## PdWTe3Se in P3m1
DFT (PBEsol) results
mass per unit volume: 8.829 g/cm^3
mean nearest-neighbour (NN) spacing: 2.649 angstrom
a: 3.689 angstrom
unit-cell parameter c: 12.00 angstrom
avg. NN distance at the W site (6 neighbors): 2.747 angstrom

## In3VO6 in R3, no spin
DFT (PBEsol) results
remark: doubtful: the average over energy may be far from the value at the Fermi level itself, and can even change the other way
density of states within about 0.4 eV of the Fermi energy: 0.568 states/eV per atom

## InSbS3Se in P1
PET-OMat-S (machine-learned potential) results
atomic volume: 31.8 Å^3/atom

## C18H12N4 in P-1, at 1 GPa
r2SCAN+rVV10 results
remark: doubtful
orientationally averaged effective hole mass (harmonic average): 0.602 m₀

## TaSeS in R3m, R3m order with 25% unlike pairs
rev-vdW-DF2 results
atomic volume: 20.7 Å^3/atom

## Mg7CuO8 in R-3m
MACE-MPA-0 (machine-learned potential) results
enthalpy of formation: -2.54 eV/atom

## Lu2AlNbO7 in Cm
MACE-MPA-0 (machine-learned potential) results
bulk elastic modulus: 120 GPa

## AgCuS in Pnma
DFT (PBEsol) results
atomic volume: 17.0 Å^3/atom
experiment: AgCuS (Pmc21): volume = 17.63 Å³/atom (120 K, diffraction)

## Ni4Pt2CoFe in P-4m2
PET-OMat-S (machine-learned potential) results
elastic stiffness constant C44: 119.7 GPa
Hill-averaged Poisson ratio: 0.180
longitudinal sound speed in the polycrystalline material: 4.348 km/s
polycrystalline transverse sound velocity: 2.715 km/s
elastic-constant Debye temperature T_D: 387.0 K

## HgZn2MgSe4 in Ama2
r2SCAN meta-GGA results
average electron effective mass: 0.11 m₀

## AgInCdSiSe4 in I-4
HSE06 hybrid DFT results
calculated lowest direct bandgap: 1.721 eV
orientationally averaged effective hole mass (harmonic average): 0.705 m₀

## CuBaSeF in P4/nmm
DD-r2SCANH results
calculated lowest direct bandgap: 2.908 eV
experiment: band gap = 3.0 eV (P4/nmm, 298 K, bulk, undoped)

## BiBa2Li2Sb in Imma, +2% biaxial strain in the (001) plane
HSE06 hybrid DFT results
calculated band gap: 0.80 eV

## Y2LaO4 in Cmcm, on the lattice of LaSc2O4
DFT (PBEsol) results
bulk elastic modulus: 278 GPa

## LiCd2GaTe4 in I-4
DFT-LDA results
orientationally averaged effective hole mass (harmonic average): 0.249 m₀
Voigt–Reuss–Hill shear modulus: 13.93 GPa
Young's modulus E in the Hill approximation: 37.37 GPa
elastic stiffness constant C11: 52.22 GPa
elastic stiffness constant C12: 34.30 GPa

## PtPd3P in C2/m, +2% biaxial strain in the (001) plane
optB86b-vdW results
density of states within about 0.2 eV of the Fermi energy: 0.462 states/eV per atom
total energy per atom referenced to zero strain: 11.73 meV per atom
⟨σ_∥⟩ (tension positive): 6.014 GPa

## Sn2CuCo9 in P-3m1
MACE-MPA-0 (machine-learned potential) results
bulk elastic modulus: 181 GPa

## Ta4Se3S5 in R3m
DFT-LDA results
density of states within about 0.4 eV of the Fermi energy: 0.479 states/eV per atom

## Hg3MgSe4 in Fmm2
r2SCAN meta-GGA results
a: 8.666 angstrom
unit-cell edge length b: 8.668 angstrom
unit-cell parameter c: 12.24 angstrom
mass per unit volume: 6.802 g/cm^3
mean nearest-neighbour (NN) spacing: 2.614 angstrom

## CFN in P4/nmm
optB88-vdW results
calculated band gap: 5.51 eV

## Pd2LaIn in R-3m
r2SCAN meta-GGA results
enthalpy of formation: -0.84 eV/atom

## Cu3CdTi8 in C2/m
HLE17 results
density of states within about 0.4 eV of the Fermi energy: 1.203 states/eV per atom

## CdPb3Te4 in Amm2
r2SCAN+rVV10 results
orientationally averaged effective hole mass (harmonic average): 0.164 m₀

## InAu2Sb in P4/mmm
SevenNet-l3i5 (machine-learned potential) results
atomic volume: 24.0 Å^3/atom